Simulation summary

## LaNi3Ge2 (space group P63/mmc)
r2SCAN meta-GGA results
mean atomic volume: 16.2 Å3/atom

## GdTa3O9 (space group P21/m)
r2SCAN meta-GGA results
mean atomic volume: 12.6 Å3/atom

## orthorhombic In<sub>4</sub>Se<sub>3</sub> (space group Pnnm)
r2SCAN+rVV10 results
mean atomic volume: 27.7 Å3/atom

## orthorhombic BiAg<sub>2</sub>O<sub>3</sub> (space group Pnn2)
HSE06 hybrid DFT results
mean atomic volume: 15.3 Å3/atom
measured: volume = 15.10 Å³/atom (diffraction)

## monoclinic Y<sub>5</sub>BS<sub>4</sub> (space group C2/m)
r2SCAN meta-GGA results
mean atomic volume: 21.0 Å3/atom

## tetragonal Sc<sub>5</sub>Sb<sub>4</sub>S (space group I4/mmm)
r2SCAN+rVV10 results
mean atomic volume: 23.7 Å3/atom

## hexagonal SnHfSc (space group P6<sub>3</sub>/mmc)
r2SCAN meta-GGA results
mean atomic volume: 21.6 Å3/atom

## hexagonal SnMn (space group P6/mmm)
r2SCAN meta-GGA results
mean atomic volume: 20.1 Å3/atom